formula & space group & system & method & result & observed \\
\hline
Al$_{3}$Ru$_{2}$ & #139 & - & hybrid DFT (HSE06) & density of states N(E) averaged over approximately E$_{F}$ ± 0.4 eV 0.188 states/eV per atom & - \\
In$_{4}$RhPt & #123 & superlattice, 1/1 stacking & BLYP & density of states N(E) averaged over approximately E$_{F}$ ± 0.4 eV 0.456 states/eV per atom & - \\
bct Sn & #139 & - & WC & V/N 27 Å³/atom & volume 29.51 Å³/atom (diffraction) \\
ZnNiPdHf & #216 & - & OFR2 & V/N 15 Å³/atom & - \\